Simulation summary

Calculations on Cd2Li3O6Rh (space group No. 12) with r2SCAN yield a free-carrier plasma frequency of 1.09 eV, a square root of the mean-square Fermi velocity of 1.68 ×10⁵ m/s, a figure of merit ρ_0λ of 74.9 ×10⁻¹⁶ Ω m², a lowest plasma frequency ω_p of 0.07 eV, a maximum Drude plasma frequency of 1.54 eV and a ρλ along the most favorable axis of 38.4 ×10⁻¹⁶ Ω m². Calculations on ordered AgIn0.5Ga0.5O2 (space group No. 164) with r2SCAN yield an average partial charge on silver by Bader partitioning of 0.52 e, an average partial charge on indium by Bader partitioning of 1.94 e, an average partial charge on gallium by Bader partitioning of 1.97 e and an average partial charge on oxygen by Bader partitioning of -1.24 e. Calculations on Ti4VS8 (space group R-3m) with r2SCAN yield a logarithmic volume derivative of the magnetic moment of 1.25 and a bulk modulus B of 59.2 GPa. With r2SCAN, we obtain for Ca2B5O9Cl·H2O (space group Cc) an atomic volume of 10.2 Å³ per atom. As measured, it has a volume of 10.22 Å³/atom (diffraction). With r2SCAN+U, we obtain for CrF4Sr (space group No. 140) a compression modulus of 72 GPa. Calculations on FeIr (space group Cm) with r2SCAN yield a magnetic moment per atom of 0.00 μB/atom. With r2SCAN+U shifted to the HSE06 gap, we obtain for Mn5O12Si3 (space group No. 88) a zero-frequency electronic refractive index of 1.91, a high-frequency dielectric constant ε_∞ of 3.64, an optical constant n at 589 nm of 1.96, a long-wavelength refractive-index anisotropy of 0.022, a 589 nm birefringence of 0.030 and an Abbe number (ν_d) of 16. Calculations on Cl6KMoTl (space group No. 163) with r2SCAN+U+rVV10 yield an electron effective mass of 8.20 mₑ. Calculations on Mn3SiTi2 (space group No. 194) with r2SCAN yield a logarithmic volume derivative of the magnetic moment of 3.10 and a bulk modulus B of 107 GPa. With r2SCAN+rVV10, we obtain for BaScSe2 (space group No. 166) an average partial charge on barium by Bader partitioning of 1.23 e, an average partial charge on scandium by Bader partitioning of 1.69 e and an average partial charge on selenium by Bader partitioning of -1.46 e. Calculations on La2MgNi2 (space group Immm) with r2SCAN yield a size of the Mg NMR quadrupolar coupling C_Q of 9.89 MHz, a position of the highest-frequency peak in the magnesium NQR spectrum of 2.95 MHz, a Ni-site V_zz of 3.89 ×10²¹ V/m², a Ni quadrupolar asymmetry parameter η_Q of 0.00, a size of the Ni NMR quadrupolar coupling C_Q of 15.2 MHz and a position of the highest-frequency peak in the nickel NQR spectrum of 7.61 MHz. With r2SCAN, we obtain for CaCu2Zn2 (space group No. 139) a PDOS(E_F) of calcium 3d orbitals per eV per atom of Ca of 0.52, a PDOS(E_F) of copper 3d orbitals per eV per atom of Cu of 0.074 and a PDOS(E_F) of zinc 3d orbitals per eV per atom of Zn of 0.006. With r2SCAN+U, we obtain for CrF6Zn (space group No. 148) an onset of opposite-spin states below the top of the valence band of 1.01 eV and an absolute difference between majority- and minority-spin CBM energies of 1.57 eV. Calculations on Cu2HgGeTe2Se2 (space group Fmm2) with r2SCAN+rVV10 yield a σ_abs/V for a small spherical nanoparticle in water at λ = 400–700 nm of 9.8 μm²/μm³ and a σ_abs/V for a small spherical nanoparticle in water at λ = 700–1350 nm of 4.4 μm²/μm³. With r2SCAN, we obtain for NiRu4Ir5 (space group P4/mmm) a calculated VBM–CBM gap of 0.00 eV. Calculations on IrLa2Ni3Sn4 (space group No. 115) with r2SCAN yield a d_NN(Ni–Sn) of 2.52 Å, a d_NN(Ir–Sn) of 2.63 Å and a d_NN(La–Sn) of 3.36 Å. With r2SCAN, we obtain for CsGe (space group No. 218) a n(Cs 5p) per atom summed over filled states of 5.9, an occupied Cs 5p band centre relative to the VBM of -9.70 eV, a n(Ge 4s) per atom summed over filled states of 1.6, an occupied Ge 4s band centre relative to the VBM of -6.82 eV, a n(Ge 4p) per atom summed over filled states of 3.0 and an occupied Ge 4p band centre relative to the VBM of -1.35 eV. Calculations on O5Sb2 (space group No. 63) with r2SCAN yield a c-axis hole effective mass of 0.55 mₑ and a hole effective mass along a of 44 mₑ. With r2SCAN, we obtain for H6HfK2 (space group No. 189) a m* of holes parallel to the (001) plane of 3.3 mₑ and a c-axis hole effective mass of 3.2 mₑ. Calculations on O9YZr4 (space group No. 1) with r2SCAN yield an average partial charge on yttrium by Bader partitioning of 2.24 e, an average partial charge on zirconium by Bader partitioning of 2.55 e and an average partial charge on oxygen by Bader partitioning of -1.38 e. With r2SCAN, we obtain for AsCo4Mn3 (space group No. 139) a colour parameter L* of 76, an a* value of -5, a CIELAB b* of -6 and a chroma (C*_ab) of 8. With r2SCAN, we obtain for GaIr5Ti6 (space group No. 12) an average partial charge on titanium by Bader partitioning of 1.46 e, an average partial charge on iridium by Bader partitioning of -1.68 e and an average partial charge on gallium by Bader partitioning of -0.37 e. With r2SCAN, we obtain for O9Se3Zr (space group No. 9) a d_NN(Se–O) of 1.61 Å and a d_NN(Zr–O) of 2.06 Å. With r2SCAN, we obtain for Mn6Mo2P3 (space group No. 59) an atomic volume of 12.8 Å³ per atom. Calculations on LaNi3Pt2 (space group No. 191) with r2SCAN yield a free-carrier plasma frequency of 4.32 eV, a square root of the mean-square Fermi velocity of 4.26 ×10⁵ m/s, a figure of merit ρ_0λ of 12.8 ×10⁻¹⁶ Ω m², a lowest plasma frequency ω_p of 3.69 eV, a maximum Drude plasma frequency of 5.38 eV and a ρλ along the most favorable axis of 8.75 ×10⁻¹⁶ Ω m². With r2SCAN+U, we obtain for CuMgO4Pt (space group No. 74) an E_above_hull of 58 meV/atom, a density of 7.43 g/cc and a formation energy per atom including spin-orbit coupling of -1.400 eV/atom. With HSE06, we obtain for C5H4CuN2O4 (space group No. 14) a largest unsigned sphere-projected magnetic moment among copper sites of 0.77 Bohr magnetons. With r2SCAN, we obtain for In4La2PtRh (space group No. 38) a Rh-site V_zz of 12.4 ×10²¹ V/m² and a Rh quadrupolar asymmetry parameter η_Q of 0.38. Calculations on B2CErNi2 (space group No. 139) with r2SCAN yield a n(Er 5d) per atom summed over filled states of 2.0, an Er 5d-band center vs. E_F (occupied states) of -4.23 eV, a n(Ni 3d) per atom summed over filled states of 8.7, a Ni 3d-band center vs. E_F (occupied states) of -2.66 eV, a n(B 2p) per atom summed over filled states of 2.6 and a B 2p-band center vs. E_F (occupied states) of -5.01 eV. With r2SCAN, we obtain for F6KNaRh (space group No. 149) a mean local plus induced spin moment per Rh atom of 1 Bohr magnetons. With r2SCAN+rVV10, we obtain for PHSF2 (space group P21/c) an electron effective mass of 1.00 mₑ. Calculations on ordered Cs0.5Na0.5BBr4 (space group No. 147) with r2SCAN+rVV10 yield an electron effective mass of 1.20 mₑ.